Calculated properties

We ran HSE on BeAs2 in C2/c (+1.6% biaxial strain in the (001) plane, other dimensions held) and found that its calculated energy band gap is 1.04 eV. We ran vdW-DF-cx on C$_{18}$H$_{10}$Cl$_2$N$_2$O$_4$ in P2$_1$/c, monoclinic (external pressure of 1.5 GPa) and found that its calculated energy band gap is 0.00 eV. We ran evGW0@r2SCAN on SbAlF$_6$ in R$\bar{3}$, rhombohedral and found that its calculated energy band gap is 7.99 eV. When CdHfF6 in P4/mmm (P4/mmm order with 67% unlike pairs) is calculated with r2SCANh, the calculated energy band gap is 6.16 eV. When C16H6N4O4 in P21 (at 3 GPa) is calculated with LDA, the calculated energy band gap is 1.12 eV. We ran WC on CrB-type tantalum monoboride and found that its calculated energy band gap is 0.00 eV. As measured, TaB (Cmcm) has a band gap of 0 eV (a metal, no gap). When Sr$_2$AgAuBi$_2$ in P$\bar{4}$m2, tetragonal (ε = +2% along [100], all other strain components zero) is calculated with GGA-PBEsol, the calculated energy band gap is 0.00 eV. We ran GW (G0W0@HSE06) on SnWO$_5$ in C2, monoclinic (+1% axial strain in the [010] direction) and found that its calculated energy band gap is 4.37 eV. When MgHg$_2$Be$_2$Se$_5$ in I$\bar{4}$m2, tetragonal is calculated with AM05, the calculated energy band gap is 0.80 eV. We ran WC on LiNbTe$_2$ in P6$_3$/mmc, hexagonal and found that its calculated energy band gap is 0.49 eV. We ran LDA on FePt$_2$Ge in Fm$\bar{3}$m, cubic and found that its calculated energy band gap is 0.00 eV. When SbAlO$_3$ in Cm, monoclinic is calculated with OFR2, the calculated energy band gap is 2.48 eV. We ran r²SCAN on Hf$_8$NiCo$_3$ in P4/mmm, tetragonal and found that its calculated energy band gap is 0.00 eV. We ran WC on triiron tetraselenide (Fe$_3$Se$_4$) in C2/m, monoclinic and found that its calculated energy band gap is 0.00 eV. As measured, it has a band gap of 0 eV (metallic, no gap). When Th$_2$NAsO in P2/m, monoclinic is calculated with HSE, the calculated energy band gap is 1.21 eV. We ran HSE on ordered ScAs$_{0.75}$P$_{0.25}$ in Pm$\bar{3}$m, cubic and found that its calculated energy band gap is 0.00 eV. We ran r²SCAN on Cs$_2$HfBr$_5$I in I4mm, tetragonal (ε$_{biax}$ = -2% in the (110) plane) and found that its calculated energy band gap is 2.98 eV. When Sn$_3$S$_4$Te$_2$ in P3m1, trigonal (ε$_{biax}$ = +1% in the (0001) plane) is calculated with HSE06+D3(BJ), the calculated energy band gap is 0.00 eV. We ran LDA on RuGaCl6 in R-3 and found that its calculated energy band gap is 0.00 eV. We ran HSE on ZrRhPdAg in Pmmm, orthorhombic and found that its calculated energy band gap is 0.00 eV. When cubic potassium hexachlororhenate(IV) (-1.5% axial strain in the [001] direction) is calculated with r²SCAN (remark: not the ground state), the calculated energy band gap is 1.67 eV. We ran revPBE0 on C7H10O5 in P1 (at 2 GPa) and found that its calculated energy band gap is 7.31 eV. We ran RS-DDH on C$_9$H$_5$N in P$\bar{1}$, triclinic (remark: doubtful: the k-mesh, or the interpolation on it, may be too coarse) and found that its calculated energy band gap is 5.46 eV. We ran MS-B86bl on VNi in Amm2, orthorhombic and found that its calculated energy band gap is 0.00 eV.